At the vdW-DF-cx level, C54 titanium disilicide (Fddd) shows a unit-cell parameter a of 4.782 Å, a unit-cell parameter b of 8.212 Å and a lattice parameter c of 8.530 Å. Experiment gives it a = 4.8, b = 8.268, c = 8.552 Å (diffraction, on the paper's own axes).

According to vdW-DF-cx, Na3Sn2ClF6 (R-3c) has a unit-cell parameter a of 5.773 Å and a lattice parameter c of 43.164 Å. When it is measured, a = 5.741, c = 43.503 Å (296 K, X-ray diffraction).

According to PBE0, Ca4PrO(BO3)3 (Cm) has a unit-cell parameter a of 8.147 Å, a unit-cell parameter b of 16.034 Å, a lattice parameter c of 3.620 Å and an angle β between lattice vectors a and c of 101.46 deg. Experimentally, Ca4PrO(BO3)3 (Cm) has a = 8.135, b = 16.067, c = 3.602 Å (295 K, powder XRD, on the paper's own axes).

At the r2SCAN+D3 level, La4Ni3O10 (Cmce) shows a unit-cell parameter a of 5.391 Å, a unit-cell parameter b of 27.774 Å and a lattice parameter c of 5.478 Å. Experimentally, La4Ni3O10 (Cmce) has a = 5.413, b = 27.96, c = 5.462 Å (diffraction, on the paper's own axes).

At the revPBE level, Cs3Bi2I6Cl3 (P-3m1) (remark: it relaxed far from the starting structure) shows a unit-cell parameter a of 8.651 Å and a lattice parameter c of 11.462 Å. In the lab, it shows a = 8.244, c = 10.034 Å (trigonal layered <111> halide perovskite, 300 K, synchrotron powder XRD refinement).

According to SCAN, cubic double perovskite barium magnesium tungstate has a unit-cell parameter a of 8.091 Å. Experiment gives it a = 8.108 Å (diffraction).

At the B3LYP level, skutterudite cobalt triarsenide (Im-3) shows a unit-cell parameter a of 8.326 Å. Measurements on it find a = 8.204 Å (skutterudite, 298 K).

According to vdW-DF3-opt2, arsenic triiodide (R-3) (remark: it relaxed far from the starting structure) has a unit-cell parameter a of 7.101 Å and a lattice parameter c of 19.993 Å. As measured, it has a = 7.18 Å (hR8).

According to HSEsol, fcc gold has a unit-cell parameter a of 4.079 Å. In the lab, it shows a = 4.079 Å (298 K).

According to rev-vdW-DF2, barium zinc fluoride (Cmc2_1) has a unit-cell parameter a of 4.236 Å, a unit-cell parameter b of 14.551 Å and a lattice parameter c of 5.840 Å. In the lab, BaZnF4 (Cmc21) shows a = 4.194, b = 14.539, c = 5.84 Å (150 K, diffraction, on the paper's own axes).

According to HSEsol, YAg (Pm-3m) has a unit-cell parameter a of 3.601 Å. As measured, it has a = 3.619 Å (300 K).

According to rev-vdW-DF2, BaCuTeF (P4/nmm) has a unit-cell parameter a of 4.423 Å and a lattice parameter c of 9.291 Å. In experiments on it, a = 4.43, c = 9.371 Å (cell quoted from ICSD entry 245624).

At the DFT (r2SCAN) level, tetrahydroxydiboron (P2_1/c) shows a unit-cell parameter a of 7.407 Å, a unit-cell parameter b of 7.648 Å, a lattice parameter c of 7.050 Å and an angle β between lattice vectors a and c of 116.18 deg.

At the hybrid DFT (HSE06) level, CaTa4O11 (P6_322) shows a unit-cell parameter a of 6.213 Å and a lattice parameter c of 12.270 Å. Experimentally, it has a = 6.217, c = 12.271 Å (X-ray diffraction).

According to r2SCAN+D3, cubic CaZrO3 (Pm-3m) has a unit-cell parameter a of 4.101 Å. In experiments on CaZrO3 (Pm-3m), a = 4.02 Å (diffraction).

According to hybrid DFT (HSE06), ZrMo2 Laves phase has a unit-cell parameter a of 7.561 Å. Measurements on it find a = 7.588 Å (diffraction).